We ran HSE06 on HfRuPdGa (space group I-4m2) (remark: doubtful: it includes the strain energy of another functional's geometry) and found that its formation enthalpy is -0.83 eV atom⁻¹.
When Ag substituting for Sr (8-fold site) in Sr3Sn2O7 (space group Cmcm) (1 in 6) is calculated with r²SCAN, the total spin moment per cell is 1 μB and the maximum local spin moment is 0.318 μB.
We ran r²SCAN on the point defect S_Sb in Rb2SnSb2 (space group C2/c) (sublattice concentration 1/12) and found that its total spin moment per cell is 1 μB and its maximum local spin moment is 0.148 μB.
We ran r²SCAN+D3(BJ)-ATM on the (11-20) facet of CdS (space group R3m) (slab thickness = 4.1 Å) and found that its conduction band minimum below the vacuum level is 3.69 eV. Experimentally, CdS (P63mc) has an electron affinity of 4.8 eV (single crystal, photoemission).
When the neutral point defect Pt_Pd (site 2 of 2) in PtPd3Te8 (space group C2/m) (36 atoms per supercell) is calculated with HSE06, the DOS within ~0.4 eV of EF is 0.352 states/eV per atom.
When the (100) facet of Sr2SnSb2 (space group P4/mbm) (slab thickness = 4.1 Å) is calculated with HSEsol+SOC, the DOS within ~0.2 eV of EF is 0.948 states/eV per atom.
When the (010) surface of SrSiO3 (space group Pna21) (22.5 Å film) is calculated with PBEsol, the specific surface energy is 0.59 J/m2.
We ran r²SCAN on C substituting for N in Zr6N (space group C2/m) (1 in 4) and found that its DOS within ~0.4 eV of EF is 0.835 states/eV per atom.
When Fe2Co3Ga (space group C2/m) is calculated with HSE06 (remark: doubtful: the cell and its end members may not have kept one structure), the mixing energy relative to Co5Ga and Fe5Ga in the C2/m structure is -123.8 meV per atom.
We ran r²SCAN+SOC on the point defect Pd_Pt in A15 Mo3Pt (space group Pm-3n) (sublattice concentration 1/8) and found that its ΔE_sub is 0.83 eV.
We ran PBEsol on CaLa4N4 (space group I4/m) and found that its formation enthalpy is -1.20 eV atom⁻¹.
When SrMg5In6 (space group Cmmm) is calculated with r²SCAN, the cell volume per atom is 24.4 Å³ per atom.
When the point defect In_Sn in ZnAl2SnN4 (space group Pm) (sublattice concentration 1/4) is calculated with PBEsol (remark: doubtful), the total spin moment per cell is 0.348 μB and the maximum local spin moment is 0.079 μB.
When Sb3As5Te6 (space group Pm) is calculated with MACE-MPA-0 (machine-learned potential), the incompressibility is 35 GPa.
We ran PBEsol on the point defect Au_Ni (site 3 of 4) in Fe2PdNi9 (space group P4/mmm) (sublattice concentration 1/36) and found that its DOS within ~0.4 eV of EF is 1.036 states/eV per atom, its electron spin polarization in an energy window around EF is -54.39 %, its total spin moment per cell is 45.71 μB and its maximum local spin moment is 2.862 μB.
We ran BEEF-vdW on the neutral point defect Ru_Bi in Sc6RuBi2 (space group P-62m) (27 atoms per supercell) and found that its DOS within ~0.4 eV of EF is 1.035 states/eV per atom.